the (121) AcSBr surface (space group Pbca, orthorhombic) was studied in r2SCAN+rVV10, where its surface energy equals 0.52 J/m². Within DFT-HSE06, LiSiB (space group F-43m) is found to have a calculated least direct gap of 3.13 eV. The (132) surface of Ti3Ru6AlSi2 (space group Immm) was studied in DFT-r2SCAN, where its work function equals 4.44 eV. Within DFT-HSE06, Li3Cu(SO4)2·2H2O (space group P1, triclinic) is found to have a calculated band gap of 4.36 eV. Within DFT-PBEsol, Mg21Ta10N30 (space group Cm, monoclinic) is found to have a shear modulus of 111 GPa and a Young's modulus of 277 GPa. Within DFT-r2SCAN, the (101) sodium lanthanum titanate surface (space group Cmmm, orthorhombic) is found to have a surface energy of 1.16 J/m². yttrium oxyborate (space group Pnma, orthorhombic) was studied in DFT-r2SCAN, where its density equals 4.74 g/cm³, its energy above competing phases equals 96 meV/atom and its cohesive energy equals 7.09 eV/atom. Hg3Sc2S6 (space group R-3, rhombohedral) was studied in r2SCAN+rVV10, where its calculated band gap equals 1.90 eV. Within DFT-r2SCAN, Al6AsP5 (space group P31m, trigonal) is found to have an electronic permittivity by r2SCAN of 7.52. La2Nb2O7Br2 (space group P4_2/m, tetragonal) was studied in DFT-HSE06, where its calculated least direct gap equals 2.99 eV. Within DFT-r2SCAN, the (01-13) surface of Ta4Pt2C3 (space group P-3m1) (slab: large) is found to have an adsorption energy of F by r2SCAN of -2.19 eV. SmRu2Si2 (space group I4/mmm, tetragonal) was studied in the Hubbard-I limit (on PBEsol, with multiplets scaled to measurement), where its f ion's valence in the Hubbard-I limit equals 3 and its energy to bring an electron from the filled bands into the f shell, in the Hubbard-I limit equals 1.5 eV. CsSc2ThTe2 (space group P4/mmm, tetragonal) was studied in DFT-r2SCAN, where its net magnetic moment equals 0.00 μB per atom. BaSrCuScO3Te (space group P4/nmm) was studied in HSE06+D3, where its calculated band gap equals 2.37 eV. Pt14IrMoS16 (space group Cm) was studied in DFT-r2SCAN, where its largest atomic moment equals 1.88 μB, its magnetisation equals 0.00 T and its lead of parallel spins over the best other order equals -1 meV per magnetic atom. Cs3LiCu2Te2S (space group Cmcm, orthorhombic) was studied in r2SCANh, where its formation energy equals -0.94 eV per atom. Within r2SCAN+rVV10, Sn2SiS4 (space group I-42d, tetragonal) is found to have a density of 3.47 g/cm³, an energy above competing phases of 114 meV/atom and a cohesive energy of 3.95 eV/atom. Measurements on Sn2SiS4 (monoclinic, P21/c) find a density of 3.869 g/cm³ (X-ray density). Within a learned potential, on a structure that the potential relaxed and DFT didn't, La2Y7Al7O24 (space group P-1) is found to have a volume by a learned potential, on a structure that it relaxed and DFT didn't of 10.85 Å³ per atom, a formation energy by a learned potential, on a structure that it relaxed and DFT didn't of -3.723 eV per atom and an energy above rivals by a learned potential, on a structure that it relaxed and DFT didn't of 86 meV per atom. The point defect H_i in Ir8Zn4GaSi3 (space group P1, triclinic) was studied in DFT-r2SCAN, where its binding energy of one added H atom equals -1.03 eV, its volume that one added H atom takes up equals 4.1 Å³ and its change of the cell's net moment with one H atom added equals 0.00 μB. TlBi4S7 (space group P-3m1, trigonal) was studied in r2SCAN+rVV10, where its bulk modulus equals 37 GPa. Within DFT-r2SCAN, NbBBi (space group Cmcm, orthorhombic) is found to have a volume of 18.4 Å³ per atom. Within DFT-r2SCAN, the (100) A15 Mo3Os surface (space group Pm-3n, cubic) is found to have a surface energy of 3.09 J/m². The (11-22) surface of LiThCu4 (space group P63mc) was studied in DFT-r2SCAN, where its surface energy equals 1.43 J/m². PbCu12Be5Ge6Se24 (space group C2) was studied in DFT-HSE06, where its net magnetic moment equals 0.00 μB per atom.